Simulation summary

Compound & Symmetry & Case & Method & Remark & Result & measured \\
\hline
ordered W0.75Mo0.25Se1.25Te0.75 & P1 & neutral tungsten-site vacancy (V_W) (next to 3 Se and 3 Te), 24-site supercell & HSE & - & calculated largest spacing between adjacent energy levels near the Fermi level 0.327 eV; calculated energy gap between occupied and unoccupied states 0.327 eV & - \\
MgHgZn2Te4 & P3m1 & - & HSE & - & calculated largest spacing between adjacent energy levels near the Fermi level 1.307 eV; calculated energy gap between occupied and unoccupied states 1.307 eV & - \\
ordered Mg0.125Cd0.125Hg0.75S & P-42m & sulfur-site bromine (Br_S) (next to 1 Cd and 3 Hg), 1/16 substitution & HSE & - & calculated largest spacing between adjacent energy levels near the Fermi level 0.984 eV; calculated energy gap between occupied and unoccupied states 0.000 eV & - \\
α-CaB2H8 & Fddd & - & PBEsol+SOC & - & calculated largest spacing between adjacent energy levels near the Fermi level 4.725 eV; calculated energy gap between occupied and unoccupied states 4.725 eV & - \\
CsNa2H3 & Immm & sodium-site calcium (Ca_Na), 1/18 substitution & HSE & - & calculated largest spacing between adjacent energy levels near the Fermi level 3.354 eV; net spin magnetisation per cell 1 μB; largest atomic spin magnetic moment 0.077 μB & - \\
CsCdInP2 & C2/m & phosphorus-site silicon (Si_P) (3-fold site), 1/12 substitution & PBEsol+D3(BJ) & - & calculated largest spacing between adjacent energy levels near the Fermi level 0.656 eV; calculated energy gap between occupied and unoccupied states 0.000 eV & - \\
MgZn3O4 & Cc & neutral Zn interstitial, 32-atom cell & r²SCAN & - & calculated largest spacing between adjacent energy levels near the Fermi level 1.157 eV; calculated energy gap between occupied and unoccupied states 1.157 eV & Mg0.25Zn0.75O (alloy, wurtzite, P63mc): band gap 3.8 eV (film, 300 K, optical absorption) \\
Al7As4Sb3 & Imm2 & neutral aluminum-site vacancy (V_Al) (site 1 of 4), 28-site supercell & LAK & doubtful: the moment doesn't fit the electron count, so bands are partly filled on this k-mesh & calculated largest spacing between adjacent energy levels near the Fermi level 0.950 eV; calculated energy gap between occupied and unoccupied states 0.000 eV & Al7As4Sb3 (alloy, F-43m): band gap 1.64 eV (film, photocurrent spectrum) \\